Q: What does HSE06 give for C [Fd-3m] (remark: of the electrons alone, at long wavelengths)?
A: The index of refraction is 2.36 and the birefringence δ is 0.000.
Experimentally, it has a refractive index of 2.42 (diamond, visible light). Experimentally, C (graphite, P63/mmc) has a size of the birefringence of 0.5 (single crystal).

Q: What does r2SCAN with independent particles and G0W0's gap, at long wavelengths give for rock-salt rubidium fluoride (r2SCAN-optimized structure)?
A: The index of refraction is 1.39 and the birefringence δ is 0.000.
Experiment gives it a refractive index of 1.396 (cubic, at 589 nm).

Q: What does r2SCANh give for zabuyelite (Li2CO3) [C2/c] (remark: of the electrons alone, at long wavelengths)?
A: The index of refraction is 1.52 and the birefringence δ is 0.135.
When it is measured, the refractive index is 1.43 (monoclinic, at 589 nm, lower of two listed values).

Task: estimate the PBE result for o-terbium manganite (remark: of the electrons alone, at long wavelengths).
Answer: index of refraction 2.82 and birefringence δ 0.291

Task: estimate the r2SCAN+rVV10 with independent particles and G0W0's gap, at 589 nm result for InBr (indium monobromide) [Cmcm, No. 63] (geometry from r2SCAN plus rVV10 nonlocal correlation).
Answer: index of refraction 2.89 and birefringence δ 0.516

Q: What does r2SCAN+U with independent particles and HSE06's gap, at 589 nm give for inverse spinel cobalt gallate [Imma, No. 74] (based on the r²SCAN + U crystal structure)?
A: The index of refraction is 1.99 and the birefringence δ is 0.0239.
Experiment gives CoGa2O4 (spinel, Fd-3m) a refractive index of 2.212 (single crystal, at 300 nm, ellipsometry).

Task: estimate the r2SCAN with independent particles and r2SCAN's gap, at 589 nm result for β-plumbous fluoride (r2SCAN-optimized structure).
Answer: index of refraction 1.90 and birefringence δ 0.000
In the lab, it shows a refractive index of 1.767 (CaF2 type, at 589 nm).

Q: What does PBE0 give for rock-salt NaCl (remark: of the electrons alone, at long wavelengths)?
A: The index of refraction is 1.54 and the birefringence δ is 0.000.
In experiments on it, the refractive index is 1.544 (halite, cubic, at 589 nm).

Q: What does r2SCAN give for brucite MDH (geometry from r2SCAN plus rVV10 nonlocal correlation) (remark: of the electrons alone, at long wavelengths)?
A: The index of refraction is 1.59 and the birefringence δ is 0.00390.
As measured, it has a refractive index of 1.57 and a size of the birefringence of 0.021 (brucite, single crystal, at 589 nm, maximum birefringence).

Task: estimate the PBE+U result for spinel CdCr2Se4 [Fd-3m] (remark: of the electrons alone, at long wavelengths).
Answer: index of refraction 3.45 and birefringence δ 0.000
As measured, CdCr2Se4 (Fd-3m) has a refractive index of 3.02 (spinel, 298 K).

Q: What does PBE+D3 give for Ca<sub>2</sub>InNbO<sub>6</sub> [P2<sub>1</sub>/c, No. 14] (remark: of the electrons alone, at long wavelengths)?
A: The index of refraction is 2.19 and the birefringence δ is 0.0329.

Task: estimate the PBEsol result for rutile ZnF2 [P42/mnm] (on the r2SCAN structure) (remark: on the structure from r²SCAN, of the electrons alone, at long wavelengths).
Answer: index of refraction 1.62 and birefringence δ 0.0337
When it is measured, the refractive index is 1.497 (rutile, single crystal).

Task: estimate the r2SCAN with spin-orbit coupling, by independent particles and with the shift to HSE06's gap, at long wavelengths result for KTaO3 [Pm-3m] (on the r2SCAN structure).
Answer: index of refraction 2.11 and birefringence δ 0.000
Experimentally, it has a refractive index of 2.152 (single crystal, refractive index at 1539 nm).

Task: estimate the r2SCANh result for barite-type plumbous sulfate (remark: of the electrons alone, at long wavelengths).
Answer: index of refraction 1.85 and birefringence δ 0.0190
Experimentally, it has a refractive index of 1.8823 (anglesite, at 589 nm, anisotropic crystal) and a size of the birefringence of 0.017 (anglesite, at 589 nm, gamma minus alpha).

Task: estimate the HSE06 result for KF [Fm-3m] (on the r2SCAN structure) (remark: on the structure from r²SCAN, of the electrons alone, at long wavelengths).
Answer: index of refraction 1.37 and birefringence δ 0.000
Experimentally, it has a refractive index of 1.38 (cubic, single crystal, at 300 nm, 298 K).

Q: What does r2SCAN give for CdSb (cadmium monoantimonide) [Pbca, No. 61] (geometry from r2SCAN plus rVV10 nonlocal correlation) (remark: of the electrons alone, at long wavelengths)?
A: The index of refraction is 4.51 and the birefringence δ is 0.216.
In experiments on it, the refractive index is 4.78 (at 3000 nm, greatest principal value, quoted from Zavetova).

Q: What does r2SCAN give for bismuthinite (bismuth sulphide) (geometry optimized at the r²SCAN-D4 level) (remark: of the electrons alone, at long wavelengths)?
A: The index of refraction is 3.41 and the birefringence δ is 0.562.

Q: What does PBEsol give for rock-salt strontium monoxide [Fm-3m, No. 225] (r2SCAN-optimized structure) (remark: on the structure from r²SCAN, of the electrons alone, at long wavelengths)?
A: The index of refraction is 1.96 and the birefringence δ is 0.000.
In experiments on it, the refractive index is 1.87 (at 589.3 nm, 293 K).

Task: estimate the r2SCAN+U+rVV10 with independent particles and G0W0's gap, at long wavelengths result for CdCl2-type cobaltous chloride (structure optimized with r2SCAN+rVV10+U).
Answer: index of refraction 1.94 and birefringence δ 0.0719
In the lab, CoCl2 (R-3m) shows a refractive index of 1.51 (at 630 nm).

Task: estimate the HSE06+D3 result for KVO<sub>3</sub> (potassium vanadium trioxide) [Pbcm, No. 57] (remark: of the electrons alone, at long wavelengths).
Answer: index of refraction 1.74 and birefringence δ 0.0798
Measurements on KVO3 (Pbcm) find a refractive index of 1.842 (at 589 nm, middle principal value) and a size of the birefringence of 0.142.

Task: estimate the RPBE result for α-cuprous azide (remark: of the electrons alone, at long wavelengths).
Answer: index of refraction 1.60 and birefringence δ 0.818

Task: estimate the PBE result for B1 sodium fluoride (remark: of the electrons alone, at long wavelengths).
Answer: index of refraction 1.36 and birefringence δ 0.000
Experimentally, it has a refractive index of 1.34 (average index).

Task: estimate the PBE0 result for BaMgF<sub>4</sub> (barium magnesium tetrafluoride) [Cmc2<sub>1</sub>, No. 36] (remark: of the electrons alone, at long wavelengths).
Answer: index of refraction 1.47 and birefringence δ 0.0298
In experiments on it, the refractive index is 1.473 (at 530 nm, greatest principal value).

Q: What does PBEsol give for TmFeO<sub>3</sub> (thulium orthoferrite) [Pnma, No. 62] (remark: of the electrons alone, at long wavelengths)?
A: The index of refraction is 4.07 and the birefringence δ is 0.390.

Task: estimate the r2SCAN result for MgTe<sub>2</sub>O<sub>5</sub> [Pbcn, No. 60] (geometry optimized at the r²SCAN-D4 level) (remark: of the electrons alone, at long wavelengths).
Answer: index of refraction 2.05 and birefringence δ 0.141

Task: estimate the revPBE result for CoBr<sub>2</sub> (cobaltous bromide) [P-3m1, No. 164] (remark: it relaxed far from the starting structure; of the electrons alone, at long wavelengths).
Answer: index of refraction 2.06 and birefringence δ 0.829

Task: estimate the r2SCAN+U with independent particles and HSE06's gap, at 589 nm result for perovskite rubidium trifluoromanganate (based on the r²SCAN + U crystal structure).
Answer: index of refraction 1.52 and birefringence δ 0.000
In the lab, it shows a refractive index of 1.483 (powder, at 589 nm, grain immersion).

Task: estimate the RPBE result for tetragonal barium dioxide (remark: of the electrons alone, at long wavelengths).
Answer: index of refraction 1.85 and birefringence δ 0.0123
In experiments on it, the refractive index is 1.775 (at 589 nm, middle principal value).

Q: What does PBEsol give for bromellite (beryllium monoxide) (r2SCAN-optimized structure) (remark: on the structure from r²SCAN, of the electrons alone, at long wavelengths)?
A: The index of refraction is 1.77 and the birefringence δ is 0.0189.
Measurements on BeO (P63mc) find a refractive index of 1.679 (long-wavelength limit, n infinity) and a size of the birefringence of 0.015 (bromellite, at 589 nm).

Task: estimate the revPBE+D3 result for KI (potassium iodide) [Fm-3m, No. 225] (remark: of the electrons alone, at long wavelengths).
Answer: index of refraction 1.68 and birefringence δ 0.000
Experiment gives it a refractive index of 1.6201 (at 10020 nm, 298 K).

Q: What does r2SCAN give for hexagonal perovskite Ba<sub>3</sub>MgSb<sub>2</sub>O<sub>9</sub> (remark: of the electrons alone, at long wavelengths)?
A: The index of refraction is 1.92 and the birefringence δ is 0.0293.

Task: estimate the r2SCAN0 result for Bi<sub>2</sub>O<sub>2</sub>Se (bismuth oxyselenide) [I4/mmm, No. 139] (remark: of the electrons alone, at long wavelengths).
Answer: index of refraction 3.08 and birefringence δ 0.342